First-principles data

ordered Mg$_{0.625}$Zn$_{0.375}$O (space group R3m)
functional: HSE06 hybrid DFT
calculated bandgap energy: 4.24 eV

PbZrO$_3$ (lead(II) zirconate) (space group P4mm)
functional: DFT (PBEsol)
volume: 14.4 Å^3/atom
measured: PbZrO3 (Pbam): volume = 14.25 Å³/atom (300 K, diffraction)

ordered HgSe$_{0.25}$S$_{0.25}$Te$_{0.5}$ (space group P4/mmm)
functional: r2SCAN meta-GGA
density ρ: 9.529 g/cm^3
mean NN distance: 2.928 Å
unit-cell edge length a: 5.897 Å
cell parameter along the c axis: 5.855 Å
average distance from the Hg site to its 6 nearest neighbors: 2.942 Å

ZrTi$_2$N$_3$ (space group Cmmm)
functional: PET-OMat-S (machine-learned potential)
volume: 10.6 Å^3/atom

Ta2CrV2N5 (space group P3m1), +1% uniaxial strain along [0001], other dimensions held
functional: DFT (PBEsol)
density of states within about 0.2 eV of the Fermi energy: 0.253 states/eV per atom
strain-induced change in total energy: 2.436 meV/atom
uniaxial stress σ (positive in tension): 8.631 GPa

NiCuAl$_3$ (space group P3m1)
functional: PET-OMat-S (machine-learned potential)
G$_{VRH}$: 78.50 GPa
VRH Young's modulus: 193.3 GPa
elastic stiffness coefficient c$_{11}$: 221.8 GPa
elastic stiffness coefficient c$_{12}$: 77.10 GPa
elastic stiffness coefficient c$_{13}$: 51.64 GPa
elastic stiffness coefficient c$_{33}$: 274.4 GPa

Hf$_3$SnSe$_8$ (space group P$\bar{3}$m1), same cell size and shape as Hf$_3$SnS$_8$
functional: DFT (PBE)
density of states within about 0.4 eV of the Fermi energy: 0.148 states/eV per atom

Hf$_9$Cr$_4$Co (space group P6$_3$/mmc)
functional: DFT (PBE)
volume: 18.2 Å^3/atom

Ba$_3$Hf$_2$SnO$_9$ (space group Pmmm), same cell size and shape as Ba$_3$Ti$_2$SnO$_9$
functional: DFT (PBE)
electron effective mass m*: 0.46 m0

Sr$_2$AgGaO$_4$ (space group P4/mmm)
functional: DFT (PBE)
unit-cell edge length a: 3.848 Å
cell parameter along the c axis: 8.512 Å
density ρ: 5.492 g/cm^3
mean NN distance: 2.146 Å
minimum first-shell distance around Ga: 1.924 Å
maximum first-shell bond length around gallium: 1.924 Å

ordered Ga$_{0.5}$Al$_{0.5}$N (space group P3m1)
functional: HSE06@PBE
calculated bandgap energy: 3.83 eV

SiGeO4 (space group P-421m)
functional: r2SCAN meta-GGA
calculated smallest valence-to-conduction band gap at the same k-point: 3.621 eV

Sr6N2BiSb (space group Fm-3m)
functional: DFT (PBE)
remark: without LO-TO splitting
highest optical phonon frequency at Γ: 367 1/cm

Ge5SiN8 (space group F-43m)
functional: r2SCAN meta-GGA
volume: 9.6 Å^3/atom

Ag$_3$AsSe$_3$ (space group R3c), biaxial ε$_∥$ = +1.5%, (0001) plane
functional: DFT (PBEsol)
volume: 22.4 Å^3/atom
measured: unstrained Ag3AsSe3 (R3c): volume = 23.06 Å³/atom (diffraction)

ScFeTe$_3$ (space group Pm$\bar{3}$m)
functional: PET-OMat-S (machine-learned potential)
remark: without LO-TO splitting
highest optical phonon frequency at Γ: 205 1/cm

B2 nickel monoaluminide (space group Pm$\bar{3}$m)
functional: DFT (PBE)
density of states within about 0.2 eV of the Fermi energy: 0.425 states/eV per atom
⟨v$_F$⟩: 7.260 10⁵ m/s

GaAl$_2$Sb$_3$ (space group P3m1), -1.2% [0001] uniaxial strain
functional: PET-OMAD-S (machine-learned potential)
lowest optical phonon frequency at Γ (imaginary shown as negative): 42.11 1/cm

Cu$_2$PI (space group P$\bar{6}$m2)
functional: rev-vdW-DF2
density of states within about 0.4 eV of the Fermi energy: 0.389 states/eV per atom

GeSn5N8 (space group Pm)
functional: PBE+D3(BJ)
volume: 16.0 Å^3/atom

cubic antiperovskite rubidium auride oxide
functional: DFT (PBEsol)
formation energy: -0.62 eV/atom

TiNbN$_2$ (space group R$\bar{3}$m)
functional: DFT (PBEsol)
density of states within about 0.2 eV of the Fermi energy: 0.418 states/eV per atom
⟨v$_F$⟩: 7.406 10⁵ m/s
structural energy difference relative to the Pmm2 form: -122.8 meV/atom

HfZr$_2$SnS$_8$ (space group C2/m), biaxial ε$_∥$ = +3%, (001) plane
functional: PET-OMAD-S+D3(BJ) (machine-learned potential)
volume: 22.4 Å^3/atom

perovskite calcium manganese oxide (space group Pnma), spin-paired calculation
functional: r2SCAN meta-GGA
volume: 10.1 Å^3/atom